Crystal & Space group & System & Method & Remark & Result & measured \\
\hline
(100)-oriented Cd$_{4}$HgTe$_{5}$ surface & Imm2, orthorhombic & 4.7 Å film & PBE & - & theoretical electronic band gap 1.74 eV & bulk Cd4HgTe5 (alloy, F-43m): band gap = 1.05 eV (300 K, optical transmission) \\
(100)-oriented LaCo$_{2}$Ge$_{2}$ surface & I4/mmm, tetragonal & 8.0 Å film & LDA & - & work function φ 4.26 eV & - \\
ScIn$_{2}$AlO$_{6}$ & R3, rhombohedral & Pb$_{Sc}$ center, 1 in 4 & PBEsol & - & theoretical largest eigenvalue gap in the neighborhood of the Fermi level 1.445 eV; theoretical ε(lowest unoccupied) − ε(highest occupied) 0.000 eV & - \\
(100)-oriented Ti$_{3}$Cr$_{2}$N$_{5}$ surface & C2/m, monoclinic & 8.5 Å film & PBEsol & - & net magnetization 0.27 Bohr magnetons per atom & - \\
(010)-oriented marcasite-type FeP$_{2}$ surface & - & 16.9 Å film & HSEsol & doubtful & ionization energy 5.89 eV & - \\
HfTiN2 & Pmmn & (010) surface, 4.4 Å film & PBEsol & - & N(E) within ~0.2 eV of E$_{F}$ 0.480 states/eV per atom & - \\
Cd3SSe2 & Cmc21 & (110) surface, 4.2 Å film & PBE & - & specific surface energy 0.21 J m-2 & - \\
(010)-oriented Ta$_{2}$O$_{5}$ surface & Cmmm, orthorhombic & 12.9 Å film & LDA & - & ionization energy 5.91 eV & - \\
Pt$_{2}$SSe$_{3}$ & P2/m, monoclinic & free-standing 2D crystal, 1 layer & PBE+D3(BJ) & - & conduction band minimum below the vacuum level 4.53 eV & - \\
Bi$_{3}$SbTe$_{6}$ & Cm, monoclinic & free-standing 2D crystal, 1 layer & LDA & - & ionization energy 5.26 eV & - \\
PdPtGeSi & Pmn21 & - & rSCAN & - & theoretical electronic band gap 0.00 eV & - \\
wurtzite InAs & P6$_{3}$mc, hexagonal & neutral O$_{i}$ center, 36-atom cell & PBEsol & - & greatest distance moved by any host atom 0.457 angstrom & - \\
Ga$_{4}$Al$_{2}$P$_{5}$As & Pmm2, orthorhombic & Cd$_{Ga}$ center (site 1 of 4), 12.5% Cd & PBEsol & - & a 3.885 angstrom; unit-cell edge length b 3.882 angstrom; c-axis lattice parameter 16.67 angstrom; doped-site bond distance d$_{avg}$, averaged over the 4 nearest neighbours 2.506 angstrom; change in cell volume per atom 1.562 % & - \\
Cd2Zn3S3Se2 & R3m & (11-20) surface, 6.0 Å film & PBEsol & - & average nearest-neighbour interatomic distance 2.339 angstrom; distance between the top and bottom atomic planes of the slab 4.440 angstrom; minimum interatomic distance 2.237 angstrom & - \\
MgZnGe$_{2}$O$_{6}$ & Cm, monoclinic & - & PBE & - & effective mass of electrons 0.29 m_e & - \\
Al$_{3}$GaP$_{4}$ & P$\bar{4}$3m, cubic & - & PBE+D4 & - & theoretical electronic band gap 1.67 eV & - \\
Pb$_{4}$TeS$_{3}$ & Pm$\bar{3}$m, cubic & - & r2SCAN & doubtful: the cell and its end members may not have kept one structure & ΔE$_{mix}$ vs. Fm$\bar{3}$m PbS and Fm$\bar{3}$m PbTe 76.01 meV per atom & - \\
PtNiCuAl$_{3}$ & R3m, rhombohedral & Au$_{Ni}$ center, 1 in 4 & PBEsol & - & substitutional energy -0.12 eV & - \\
Al2B2As3Sb & Cm & (010) surface, 9.3 Å film & PBEsol+D3(BJ) & doubtful: it includes the strain energy of another functional's geometry & specific surface energy 1.00 J m-2 & - \\
MgGeTi2O6 & - & nanosheet & HSE06 & - & theoretical electronic band gap 3.74 eV & - \\
(11$\bar{2}$0)-oriented MnCo surface & P$\bar{6}$m2, hexagonal & 8.5 Å film & PBEsol & doubtful & average nearest-neighbour interatomic distance 2.333 angstrom; distance between the top and bottom atomic planes of the slab 7.122 angstrom; minimum interatomic distance 2.273 angstrom & - \\
Cs$_{2}$SBr$_{3}$I$_{3}$ & R3m, rhombohedral & - & PET-MAD-S 1.6 (machine-learned potential) & - & heat of formation -0.99 eV/atom & - \\
Sn2SiGeC4 & P-4m2 & In substituting for Sn, 1 in 8 & PBEsol & doubtful & total spin moment m$_{s}$ of the cell 0.091 μB; largest local spin magnetic moment μ$_{spin}$ 0.014 μB & - \\
(110)-oriented LiZn surface & Pm$\bar{3}$m, cubic & 4.3 Å film & PBE & - & work function φ 2.98 eV & - \\